Calculated properties

ZrSiO4 (space group Cmmm) by DFT-LDA -> atomic volume 10 Å^3/atom [measured: ZrSiO4 (I41/amd): volume = 10.86 Å³/atom (diffraction)]
Ba3CaCl8 (barium calcium chloride) (space group Pm-3m) by PET-MAD-S 1.6+D3(BJ) (machine-learned potential) -> atomic volume 30 Å^3/atom
SnGe (tin germanide) (space group F-43m), at p = 6 GPa by GFN1-xTB (tight binding) -> atomic volume 26 Å^3/atom
TiWN (titanium tungsten nitride) (space group Cm) by PET-MAD-S 1.6 (machine-learned potential) -> atomic volume 12 Å^3/atom
ZrNbF6 (space group Fm-3m) by DFT (PBE) -> atomic volume 18 Å^3/atom
AlB2Sb2P (space group P3m1) by DFT (PBEsol) -> atomic volume 18 Å^3/atom
BiSb3S6 (space group Cm) by MACE-MPA-0+D3(BJ) (machine-learned potential) -> atomic volume 24 Å^3/atom
HfZrTiN3 (space group C2/m), +1% biaxial strain in the (001) plane by r2SCAN meta-GGA -> atomic volume 11 Å^3/atom